Computed values

compound & symmetry & case & observed & theory & remark & result \\
\hline
Ba16Zr3Ti12WO48 & R3m & - & - & r2SCANh & - & formation energy from the elements -3.41 eV/atom \\
Zn₉Rh₂Sr & I4₁/amd & - & - & r2SCAN & - & volume 16.0 A^3/atom \\
Mg8ScIr7F48 & R-3 & - & - & r2SCAN & - & formation energy from the elements -2.64 eV/atom \\
W₃V₈Ti & P3m1 & - & - & r2SCAN & - & G 85 GPa; Young's modulus 227 GPa \\
ordered ZnSe₀.₂S₀.₈ & I-4 & - & - & HSE06 & - & calculated min. direct gap 3.06 eV; calculated fundamental gap including spin–orbit effects 3.01 eV; crystal density 4.31 g/cm3; energy above the lowest-energy combination of other phases 5 meV per atom \\
CdCu₂SiTe₂Se₂ & Fmm2 & - & - & DD-r2SCANH with spin-orbit coupling & - & DD-r2SCANH minimum direct gap minus fundamental gap 0.00 eV \\
Bi₂OS₂ & P4/nmm & start: r²SCAN & optical gap 0.99 eV (from a Tauc plot that assumes a direct transition, at an unstated temperature, by diffuse reflectance, on a powder) & G0W0 from r2SCAN & - & lowest direct E_g^QP (G0W0 from r2SCAN) 1.29 eV; E_g,dir − E_g (G0W0 on r2SCAN) 0.00 eV \\
In₂Eu₄N (101) surface & I4₁/amd & - & - & r2SCAN & - & surface energy per unit area 0.71 J/m² \\
murdochite-type MnNi₆O₈ & - & - & - & r2SCAN+U & without LO-TO splitting & top zone-centre optical mode 598 cm-1 \\
Co₄CeB (11-20) surface & P6/mmm & - & - & r2SCAN & - & electron work function 3.85 eV \\
NiGd₆Te₂ & P-62m & - & - & r2SCAN & - & largest atomic magnetic moment 7.48 Bohr magnetons; magnetization 2.25 T; magnitude of the spin polarisation of the Fermi-level density of states 12 %; energy of the lowest non-ferromagnetic order relative to the ferromagnetic state 31 meV per magnetic atom \\
L21 SnCuNi₂ (110) surface & - & - & - & the study of adsorption in HSE06+D4 (starting from r2SCAN's structures) & - & HSE06+D4 adsorption energy of oxygen 0.93 eV; HSE06+D4 adsorption energy of nitrogen 0.64 eV; difference in adsorption energies ΔE_ads(N) − ΔE_ads(O) from D4-corrected HSE06 -0.29 eV \\
CaMn(C3H2O4)2·4H2O & C2/c & - & - & r2SCAN+U+rVV10 & - & crystal density 2.11 g/cm3; energy above the lowest-energy combination of other phases 71 meV per atom \\
Al₂Sr₂O₅ & Ima2 & substitutional nickel impurity at the aluminum site (Ni(Al)) & - & the study of a defect (r2SCAN, against HSE06's band edges) & - & mid-gap defect formation energy in the most favourable chemical-potential limit 0.14 eV \\
ScSiSe3 & P-31m & - & - & r2SCAN & - & compression modulus 22 GPa \\
ZrHf₂N & C2/c & - & - & r2SCAN & - & formation energy from the elements -1.03 eV/atom \\